Calculated properties

According to GW (G₀W₀@r²SCAN), Mg2STe [#156] has a calculated bandgap of 3.16 eV. According to HSE06+D3(BJ), InTe [#12] has a calculated bandgap of 1.32 eV. When InTe (tetragonal TlSe-type, I4/mcm) is measured, the band gap is 0.4 eV (77 K, scanning tunnelling spectroscopy). At the TPSS level, Hg3ZnSTe3 [#160] (remark: doubtful: the gap is so narrow that the bands may be crossed or inverted) shows a calculated bandgap of 0.10 eV. According to HSE06 hybrid DFT, Pb4Si3C [#156] has a calculated bandgap of 0.00 eV. According to HSE06 hybrid DFT, SrMgLa2 [#225] has a calculated bandgap of 0.00 eV. At the mBEEF level, BaZrF6 [Cmme] (+3% biaxial strain in the (001) plane, other dimensions held) shows a calculated bandgap of 7.00 eV. According to rev-vdW-DF2, TlNbOBr4 [#5] (pressure: 1 GPa) has a calculated bandgap of 0.91 eV. At the HISS level, YCo2SiSb [#107] shows a calculated bandgap of 0.00 eV. According to DFT (PBEsol), HfAl2 [P6/mmm] (on the lattice of YAl2) has a calculated bandgap of 0.00 eV. At the HSE06 hybrid DFT level, Ba4CoCuO6 [#12] shows a calculated bandgap of 2.76 eV. At the HSEsol level, MgCdZnO3 [#164] (ε = -3% along [0001], all other strain components zero) shows a calculated bandgap of 2.75 eV. According to DFT (PBEsol), NiSb2 [#225] (at the lattice parameters of PtSb2) has a calculated bandgap of 0.00 eV.